DFT results

HfMnCo4Al2 (P4/mmm)
functional: r2SCAN
volumetric mass density: 8.73 g/cc
energy relative to the most stable decomposition products: 22 meV/atom
cohesive energy per atom: 4.90 eV atom⁻¹
D(EF): 0.27 per eV per atom

CsCdAuTe2 (Cccm)
functional: HSE06, on the structure from r2SCANh, of the electrons alone, at long wavelengths
HSE06 refractive index: 2.336
Δn (HSE06): 0.283

InSn5Sb6 (P3m1)
functional: r2SCAN+rVV10
net magnetic moment μ: 0.00 μB/atom

KBaSr2Bi4O12 (P1)
functional: r2SCAN
energy width ΔE of the transparent range above the lowest plasmon resonance: 0.00 eV
width of the hyperbolic energy window: 0.00 eV
C*: 12
lightness in CIE L*a*b* colour space: 39
CIELAB a*: -5
b* value: -10

Al(SeO4)F (C2/c)
functional: a calculation of effective masses (r2SCAN on HSE06's structure, without spin-orbit coupling)
splitting between the top two valence bands at the VBM: 0.35 eV

VCr3Si (R3m)
functional: r2SCAN
largest atom-resolved magnetic moment: 2.10 μ_B
saturation magnetic polarisation Js: 0.00 T
energy of the lowest non-ferromagnetic order relative to the ferromagnetic state: -146 meV per magnetic atom

C11H9BN2F4 (P1)
functional: r2SCAN+rVV10
shear modulus: 5 GPa
tensile modulus: 12 GPa

Tl2PdAs2Se5 (P-1)
functional: r2SCAN+rVV10
V/N: 27.4 Å³/atom

V15F32 (P-1)
functional: r2SCAN
remark: the magnetic order is undecided
largest atom-resolved magnetic moment: 2.28 μ_B
saturation magnetic polarisation Js: 0.94 T
energy of the lowest non-ferromagnetic order relative to the ferromagnetic state: 1 meV per magnetic atom

beta-SO3
functional: optB86b-vdW
net magnetic moment μ: 0.00 μB/atom

CaTaN2 (R-3m)
functional: r2SCAN
degree of current spin polarization (negative when minority-spin dominated): 0.00 %
min. plasma freq. over all directions: 3.95 eV
largest plasma energy ħω_p along any direction: 6.01 eV
resistivity–MFP product: 11.5 10⁻¹⁶ Ω m²
(ρλ)_min (best transport axis): 9.4 10⁻¹⁶ Ω m²
ρλ along the worst axis: 21.1 10⁻¹⁶ Ω m²

alpha-As4S4, temperature: 600, bands: hse06, doping: 21
functional: Boltzmann transport at a constant relaxation time (r2SCAN's bands fitted to HSE06's, with spin-orbit coupling)
thermoelectric power for 10²¹ holes/cm³ at 600 K assuming a constant relaxation time: 65 μV/K
inertial (conductivity) effective mass at 10²¹ holes/cm³ and 600 K: 2.51 mₑ
Fermi surface complexity factor at a hole concentration of 10²¹ cm⁻³ and 600 K: 0.3
peak thermoelectric power factor (PF) for holes at 600 K with a constant relaxation time of 10 fs: 10.5 μW/(cm K²)
p-type PF_max (best axis, 600 K, τ = 10 fs): 12.5 μW/(cm K²)
ratio of the maximum p-type power factor along the best axis to the worst-axis power factor at the same carrier concentration and 600 K: 1.6

KIn3Se4 (I422), temperature: 600, bands: hse06, carriers: electrons, doping: 19
functional: AMSET without the carriers' screening of phonons (r2SCAN's bands fitted to HSE06's, with spin-orbit coupling)
μe (AMSET, 600 K): 7 cm²/Vs
electron drift mobility along the second-best axis at T = 600 K from AMSET: 4 cm²/Vs
POP share of the total electron scattering rate at 600 K (pure crystal): 97 %
Fröhlich scattering rate for electrons in the pristine material at 600 K: 525.8 per ps
electron mobility at n = 10¹⁹ cm⁻³ and 600 K (AMSET): 7 cm²/Vs
electrical conductivity σ calculated with AMSET for 10¹⁹ cm⁻³ electron doping at 600 K: 11 S/cm

Y3CO (Fddd)
functional: r2SCAN
enthalpy of formation: -1.54 eV atom⁻¹

NaThS2 (R-3m), (10-17)-oriented surface
functional: r2SCAN+rVV10
E_vac − EF: 2.56 eV

Cu2Pt4SiB2S10 (Pmna)
functional: r2SCAN
enthalpy of formation: -0.51 eV atom⁻¹

Ca2In4As3P (P3m1)
functional: r2SCAN+rVV10
net magnetic moment μ: 0.00 μB/atom

Rb11Ag3O5 (C2/m)
functional: r2SCAN+rVV10
net magnetic moment μ: 0.00 μB/atom

zinc-blende CdSe (F-43m)
functional: r2SCAN+rVV10
V/N: 28.4 Å³/atom
expt.: CdSe (P63mc): volume 28.05 Å³/atom (diffraction)

Cs2KAg (P21/m)
functional: r2SCAN
enthalpy of formation: 0.03 eV atom⁻¹

Rb2SnTe4 (Pnma), temperature: 300
functional: Boltzmann equation in r2SCAN+rVV10
average lattice thermal conductivity at 300 K (r2SCAN+rVV10): 0.30 W/(m·K)
minimum principal component of κph(300 K) from the BTE at the r²SCAN level: 0.24 W/(m·K)
κL anisotropy (max/min) at 300 K from the r²SCAN phonon BTE: 1.57
mean relative phonon linewidth at 300 K (BTE, r2SCAN): 4.93 %
fractional contribution of intermode tunnelling to κph at T = 300 K from the phonon Boltzmann equation in r2SCAN: 35.70 %

DyNbB4 (P6/mmm)
functional: PBEsol
enthalpy of formation: -0.82 eV atom⁻¹

Mg3P2 (P-3m1)
functional: r2SCANh
net magnetic moment μ: 0.00 μB/atom

LiInP (P63/mmc)
functional: HSE06
V/N: 20.8 Å³/atom

LiTaO3 (P21/c)
functional: r2SCAN
V/N: 11.2 Å³/atom
expt.: LiTaO3 (R3c): volume 10.56 Å³/atom (diffraction)

NaTa2CN2 (P-3m1)
functional: r2SCAN
volumetric mass density: 10.11 g/cc
energy relative to the most stable decomposition products: 33 meV/atom
cohesive energy per atom: 6.64 eV atom⁻¹
D(EF): 0.29 per eV per atom

CaNi3B (Pm-3m)
functional: r2SCAN
V/N: 12.5 Å³/atom

Mg3ScO4 (Pm-3m)
functional: r2SCAN, for the best-conducting or the mean polarisation
lowest plasmon energy ħω_p (highest-conductivity or averaged polarization): 2.22 eV

HfTaCN (P-3m1)
functional: r2SCAN
V/N: 11.7 Å³/atom

CaAu2O6 (P-31m)
functional: r2SCAN
net magnetic moment μ: 0.00 μB/atom

GaVO4 (C2/m)
functional: r2SCAN+U
V/N: 11.7 Å³/atom

Li8Ti3TaN8 (P-3m1)
functional: r2SCAN
net magnetic moment μ: 0.00 μB/atom